Simulation summary

| crystal | symmetry | case | functional | remark | result | measured |
|---|---|---|---|---|---|---|
| tetragonal ZrGa₂Al intermetallic | I4̄m2, tetragonal | - | SCAN | - | average volume per atom 17.1 Å^3/atom | - |
| monoclinic GeO₄Pt | P2/m, monoclinic | - | AM05 | - | ΔH_f -1.08 eV per atom | - |
| triclinic Fe₃Ir₃NbNi₃V₂ | P1̄, triclinic | - | r2SCAN meta-GGA | doubtful | volumetric mass density 12.07 g cm⁻³; mean NN distance 2.584 Å; a 5.235 Å; b-axis lattice constant 5.256 Å; lattice parameter c 6.427 Å; average distance from V to its 12 nearest neighbors 2.615 Å | - |
| monoclinic V₃CoIr₂ intermetallic | C2/m, monoclinic | - | DFT (PBEsol) | - | ΔH_f -0.39 eV per atom | - |
| LuLi2GaS4 | I-4 | - | r2SCAN+D4 | without LO-TO splitting | ω_max(Γ) 370 cm^-1 | - |
| double perovskite strontium aluminum tantalate | - | - | r2SCAN meta-GGA | - | volumetric mass density 6.740 g cm⁻³; mean NN distance 2.088 Å; a 7.787 Å; ⟨d_NN⟩ (Sr site, 12-fold coordination) 2.753 Å | a = 7.795 Å (polycrystal) |
| NiS6F2 | C2/m | - | HLE16 | - | CBM effective mass 1.73 m₀ | - |
| tetragonal hafnium silicide (Hf₃Si₂) | P4/mbm, tetragonal | -0.5% equibiaxial strain in (001) | DFT (PBEsol) | without LO-TO splitting | ω_max(Γ) 427 cm^-1 | - |
| hexagonal sodium silver fluoride (NaAgF₂) | P6₃/mmc, hexagonal | - | evGW0@r2SCAN | - | calculated lowest direct band-gap energy E_dir 5.150 eV | - |
| trigonal rubidium cadmium indium fluoride (RbCdInF₆) | P312, trigonal | - | r2SCAN meta-GGA | - | average volume per atom 19.2 Å^3/atom | - |
| ε-zirconium dihydride | - | - | r2SCAN meta-GGA | - | D(E) averaged from about 0.4 eV below to about 0.4 eV above E_F 0.221 states/eV per atom | - |
| trigonal sodium indium gallium oxide (Na₃In₂GaO₆) | P3̄1m, trigonal | uniaxial ε_[0001] = +2%, ε_⊥ = 0 | HSE06 hybrid DFT | - | calculated energy gap 3.66 eV | - |
| tetragonal dinickel boride | I4/mcm, tetragonal | biaxially strained by +2% in the (001) plane, cell otherwise fixed | rev-vdW-DF2 | - | D(E) averaged from about 0.2 eV below to about 0.2 eV above E_F 0.661 states/eV per atom | - |
| tetragonal calcium molybdate | P4/nbm, tetragonal | - | DFT (PBEsol) | - | average volume per atom 12.6 Å^3/atom | CaMoO4 (I41/a): volume 12.98 Å³/atom (diffraction) |
| trigonal AlAsInP | P3m1, trigonal | under 2 GPa | GFN1-xTB (tight binding) | - | average volume per atom 23.1 Å^3/atom | - |
| orthorhombic AuCu₃In₂ intermetallic | Amm2, orthorhombic | - | MACE-MPA-0 (machine-learned potential) | without LO-TO splitting | ω_max(Γ) 180 cm^-1 | - |
| LuAlWO6 | P312 | on the lattice of LaAlWO6 | HSE06 hybrid DFT | - | calculated energy gap 4.46 eV | - |
| WMn2Pt | P4/mmm | +1.6% uniaxial strain along [110] | DFT (PBEsol) | - | average volume per atom 13.0 Å^3/atom | - |
| tetragonal rubidium sodium magnesium phosphide (RbNaMg₂P₂) | P4mm, tetragonal | - | HSE06 hybrid DFT | - | calculated lowest direct band-gap energy E_dir 1.959 eV | - |
| Mg2Pb3 | R-3m | - | r2SCAN meta-GGA | without LO-TO splitting | ω_max(Γ) 204 cm^-1 | - |
| tetragonal Fe₅Ni intermetallic | P4/mmm, tetragonal | ε_[001] = +3%, uniaxial | PBEsol+DMFT | not the ground state | max. long-lived d moment (PM state) 1.971 μ_B; maximum instantaneous local moment of a d shell 2.475 μ_B | - |
| orthorhombic tungsten niobium carbide (W₄NbC₅) | Amm2, orthorhombic | - | WC | - | calculated energy gap 0.00 eV | - |
| KPt2Se3 | R-3m | on the lattice of RbPt2Se3 | AK13 | - | average ε_∞ 7.265; n_∞ (orientational average) 2.695 | - |
| L12 CoNi₃ | Pm3̄m, cubic | - | LAK | - | net magnetic moment μ 1.10 μB per atom | Co0.25Ni0.75 (alloy, Fm-3m): saturation moment per atom 0.89 μB |
| tetragonal nickel germanide | P4/nmm, tetragonal | -3% equibiaxial strain in (110) | HSE06 hybrid DFT | - | average volume per atom 12.3 Å^3/atom | unstrained NiGe (Pnma): volume 13.40 Å³/atom (diffraction) |
| 1T-hafnium diselenide | - | +2.4% [11̄00]/[112̄0] shear strain | rev-vdW-DF2 | - | minimum optical phonon frequency ω_min at the Γ point (imaginary modes negative) 91.43 cm^-1; κ_l,avg (300 K) 7.386 W/(m K); lattice thermal conductivity κ_⊥ (normal to c) at 300 K 9.969 W/(m K); phonon thermal conductivity along the c-axis at 300 K 2.220 W/(m K); average lattice thermal conductivity of the isotopically pure crystal at 300 K 7.461 W/(m K) | - |
| monoclinic BrF₂K | C2/m, monoclinic | - | DFT (PBEsol) | - | average ε_∞ 2.217; n_∞ (orientational average) 1.489 | - |
| rhombohedral Ca₂PtBi₃ intermetallic | R32, rhombohedral | - | HSE06 hybrid DFT | doubtful: the cell and its end members may not have kept one structure | energy of mixing ΔE_mix (reference states: CaBi and PtBi, both in space group P63/mmc) 103.7 meV/atom | - |
| MgHgZn2S4 | I-42m | - | HSE06 hybrid DFT | - | calculated energy gap 2.68 eV | - |
| cubic copper(I) tetracyanoborate | P4̄3m, cubic | ε_[001] = -3%, uniaxial | HSEsol | - | calculated lowest direct band-gap energy E_dir 4.981 eV; energy relative to the unstrained structure 0.634 meV/atom; uniaxial stress (tension positive) -0.418 GPa | - |
| B4AsP3 | P63mc | - | DFT (PBEsol) | - | bulk modulus 163 GPa | - |
| rhombohedral MgScCuAg₃ intermetallic | R3m, rhombohedral | - | r2SCAN-L | - | D(E) averaged from about 0.4 eV below to about 0.4 eV above E_F 0.527 states/eV per atom; energy of mixing ΔE_mix (reference states: MgScCu₄ and MgScAg₄, both in space group F4̄3m) 30.61 meV/atom | - |